Simulation summary

| crystal | symmetry | system | theory | calculated band gap [eV] | measured |
|---|---|---|---|---|---|
| Sc2GaAlO6 | #187 | under biaxial strain of -0.75% in the (10-10) plane | DFT-LDA | 3.17 | - |
| SnSi3O8 | C2/m | +2% uniaxial strain along [010] | GGA-PBEsol | 2.80 | - |
| SiSn | #44 | under biaxial strain of +1.2% in the (001) plane | HSEsol | 0.23 | - |
| orthorhombic zirconium ruthenium phosphide | - | - | GGA-PBEsol | 0.00 | band gap 0 eV (C37, a metal, no gap) |
| Al4TeSe2S | #156 | under biaxial strain of +1.5% in the (0001) plane | PBE+D2 | 0.98 | - |
| Hg3S2Se | P3m1 | at 4 GPa | PBE0 | 0.55 | - |
| Ge4SSe3 | #6 | - | PBE0 | 2.09 | GeS0.25Se0.75 (alloy, Pnma): band gap 1.27 eV (nanostructure, diffuse reflectance) |
| TaGeSi | #107 | +1% [110] uniaxial strain | GGA-PBEsol | 0.00 | unstrained TaGeSi (phase not stated): band gap 0 eV (metallic, no gap) |
| ZnV2O6 (zinc metavanadate) | #5 | at 15 gigapascals | HSE06+D3(BJ) | 3.41 | ZnV2O6 (C2): optical gap 2.09 eV (from a Tauc plot for an indirect gap, at an unstated temperature, by diffuse reflectance, on a powder) |
| PbMgSeTe | #160 | - | AM05 | 0.58 | - |
| TlGaSe2 (thallium gallium diselenide) | #23 | - | GGA-PBE | 0.29 | TlGaSe2 (monoclinic, C2/c): band gap 1.95 eV (indirect) |
| GeSc2Te4 | #69 | - | GGA-PBEsol | 0.00 | - |
| AlCdInO4 | #160 | - | HSE06 hybrid DFT | 2.66 | - |
| PbHfO3 (lead hafnate) | #38 | - | TPSS | 2.67 | PbHfO3 (perovskite, Pbam): band gap 3.4 eV (optical measurement) |
| BP | P63/mmc | - | AM05 | 0.00 | BP (zinc blende, F-43m): band gap 2.0 eV |
| RbLaTi2O6 | #123 | - | PBE0 | 3.89 | - |
| Nb2O5 (niobium(V) oxide) | #55 | - | HSE06 hybrid DFT | 3.84 | Nb2O5 (orthorhombic, Pbam): band gap 3.5 eV |
| In2BN3 | #186 | - | BLYP | 0.19 | - |
| CdI2-type hafnium diselenide | - | - | GW (G0W0@PBE) | 1.21 | band gap 1.13 eV (n-type) |
| CsCrP2Se7 | #5 | - | r2SCAN meta-GGA | 1.37 | - |
| PtPdSi2 | #26 | - | LAK | 0.00 | - |
| Au3Cu4 | #44 | under biaxial strain of +1% in the (001) plane | GGA-PBEsol | 0.00 | - |
| AuCuSn2 | Pnnm | +1% uniaxial strain along [001] | DFT-LDA | 0.00 | - |
| alpha-titanium | #194 | under biaxial strain of -2.4% in the (0001) plane | GGA-PBE | 0.00 | unstrained Ti (P63/mmc): band gap 0 eV (a metal, no gap) |
| W4Se5Te3 | P3m1 | -1.5% uniaxial strain along [1-100], other dimensions held | HSE06 hybrid DFT | 1.04 | - |
| NaLiAs2F12 | #166 | - | GGA-PBE | 4.83 | - |
| In2SbAs | #115 | - | HSEsol | 0.00 | InAs0.50Sb0.50 (alloy, zinc blende, F-43m): band gap 0.11 eV (film, 5 K, magneto-infrared transmission) |
| Hf3Si3N8 | #5 | at 20 gigapascals | HSE06@PBE | 2.89 | - |
| NaLiC2 | #44 | under biaxial strain of +2% in the (010) plane | GGA-PBE | 3.45 | - |
| rutile-type zirconium dioxide | - | - | revTPSS | 3.69 | ZrO2 (phase not stated): band gap 5.8 eV (gate oxide) |
| Ge2Si3 | C2/m | - | GGA-PBEsol | 0.41 | - |
| CdSnCuO3 | #99 | - | PBE+D3(BJ) | 0.00 | - |